Computed values

DFT-PBEsol run on Pb1 Se1 Sn1 Te1 (11-20) (space group R3m), 8.7 Å thick layer finished: specific surface energy = 0.32 J m-2
HSE06@PBE run on GaTe (space group R3m), sheet, 2 layers finished: calculated direct gap Eg,dir = 1.992 eV; vs experiment: GaTe (P63/mmc): smallest direct gap 1.45 eV (film, optical transmission)
DFT-r2SCAN run on titanium vanadium silicide Ti3V2Si3 (space group P63/mcm), neutral vanadium monovacancy, supercell of 32 atoms finished: average outward relaxation of the first-neighbor shell around the defect = -0.036 angstrom, largest displacement of a host atom = 0.041 angstrom
rSCAN run on Te5Se (space group P2), (100) surface, 11.6 Å film (remark: doubtful: it includes the strain energy of another functional's geometry) finished: specific surface energy = 0.42 J m-2